Calculated properties

According to DFT (PBE), Si substituting for Ga (next to 3 As and 1 Sb) in Ga2AsSb in R3m (6.25% Si) has a N(E) within ~0.4 eV of E$_F$ of 0.097 states/eV per atom.

At the DFT (PBEsol) level, BaClGe$_2$Hf in No. 9 shows an a-axis length of 16.27 angstrom, a lattice parameter b of 5.374 angstrom, a cell length c of 6.048 angstrom and an interaxial angle β in the conventional cell of 102.9 degrees.

At the DFT-LDA level, the Ge$_2$SeSnTe$_2$(11$\bar{2}$0) surface in No. 156 (4.1 Å thick film) shows an IP of 4.78 eV.

At the r²SCAN+rVV10 level, a two-dimensional structure of rhombohedral Br$_3$Cr (number of layers: 2) shows an E$_{vac}$ − E$_{CBM}$ of 4.86 eV.

According to PBE+D3(BJ), a neutral missing Cd atom in CdMgO$_3$Zn in No. 156 (supercell size: 24 atoms) has a total spin magnetic moment of the cell of 2 Bohr magnetons and a largest local magnetic moment (spin contribution) of 0.294 Bohr magnetons.

At the SevenNet-l3i5 (machine-learned potential) level, ordered TaAs$_{0.5}$P$_{0.5}$ in No. 44 shows an atomic volume of 16.9 Å³/atom.

At the DFT (PBE) level, Sn replacing Ge in ordered YTiGe$_{0.5}$Si$_{0.5}$ in No. 99 (1 out of 4) shows a N(E) within ~0.4 eV of E$_F$ of 1.044 states/eV per atom.

According to PET-OMat-S+D3(BJ) (machine-learned potential), CdHg3Sb4S8Cl4 in Pm has an enthalpy of formation of -0.57 eV atom⁻¹.

At the MACE-MPA-0 (machine-learned potential) level, Si replacing P in AlGaNP in No. 25 (1 out of 8) (remark: doubtful: it relaxed to a cell whose proportions differ from the given one's by over 8%) shows a substitution energy of 1.59 eV.

When BaF2 (Fm-3m) is measured, the volume is 19.86 Å³/atom (diffraction). At the r²SCAN+rVV10 level, orthorhombic BaF$_2$ in No. 62 shows an atomic volume of 17.5 Å³/atom.

At the DFT (PBEsol) level, the GeNiPdSi(010) surface in No. 26 (11.9 Å thick film) shows an average distance from each atom to its closest neighbor of 2.348 angstrom, a vertical distance between the film's topmost and bottommost nuclei of 10.62 angstrom and a shortest interatomic distance of 2.280 angstrom.

At the DFT (PBE) level, a neutral O interstitial in rock salt CV (carbon-rich, 32 atoms/cell) (remark: doubtful: it includes the strain energy of another functional's geometry) shows an energy of formation of 3.25 eV.

According to DFT-LDA, the (010) surface of Sb4Se3Te3 in C2/m (8.3 Å film) (remark: doubtful: it includes the strain energy of another functional's geometry) has a surface energy of 0.45 J/m^2.

At the r²SCAN+rVV10 level, BiIn$_2$SbTe$_6$ in No. 8 (remark: doubtful: so small a gap may close between the k-points) shows a calculated energy band gap of 0.06 eV.

At the HSE06 hybrid DFT level, a neutral S-on-W antisite in a sheet of WS2 (36-atom cell) shows a calculated occupied-unoccupied gap of 0.873 eV.

At the rev-vdW-DF2 level, the SiSr(100) surface in No. 63 (7.1 Å thick film) (remark: doubtful: it includes the strain energy of another functional's geometry) shows a surface energy of 1.08 J/m^2.

In the lab, HgTe (F-43m) shows a band gap of 0.0 eV (300 K). According to PBEsol+D3, wurtzite HgTe in No. 186 has a calculated energy band gap of 0.00 eV.

In the lab, Pt3Ta (Pmmn) shows a volume of 15.39 Å³/atom (diffraction). At the EAM (force field) level, Pt$_3$Ta in No. 59 shows an atomic volume of 16.1 Å³/atom.

At the vdW-DF-cx level, CrHfN$_3$Ti in No. 44 shows a magnetic moment per atom of 0.35 μ_B/atom.

According to DFT (PBEsol), CuNi$_5$ in No. 8 has a N(E) within ~0.4 eV of E$_F$ of 1.510 states/eV per atom, a degree of spin polarisation around E$_F$ of -64.96 % and a largest local magnetic moment (spin contribution) of 0.638 Bohr magnetons.

At the DFT (PBEsol) level, the hcp Al(10$\bar{1}$0) surface (12.3 Å thick film) shows an average distance from each atom to its closest neighbor of 2.795 angstrom, a vertical distance between the film's topmost and bottommost nuclei of 10.36 angstrom and a shortest interatomic distance of 2.783 angstrom.

When bulk In2Te3 (F-43m) is measured, the band gap is 1.04 eV (298 K, indirect). According to LDA (VWN)+SOC, a two-dimensional structure of In$_2$Te$_3$ in No. 166 (number of layers: 3) has a calculated energy band gap of 0.00 eV.

According to PW91, a neutral Cr interstitial in CrFeO3 in R-3 (40-atom cell) has a total spin magnetic moment of the cell of 10 Bohr magnetons and a largest local magnetic moment (spin contribution) of 3.761 Bohr magnetons.

At the MACE-MPA-0 (machine-learned potential) level, Pb$_4$S$_5$Sn in No. 12 shows a VRH shear modulus G of 24.22 GPa, a Young's modulus E in the Hill approximation of 62.63 GPa and a maximum zone-centre phonon frequency ω$_{max}$ of the modelled cell of 215.5 cm⁻¹.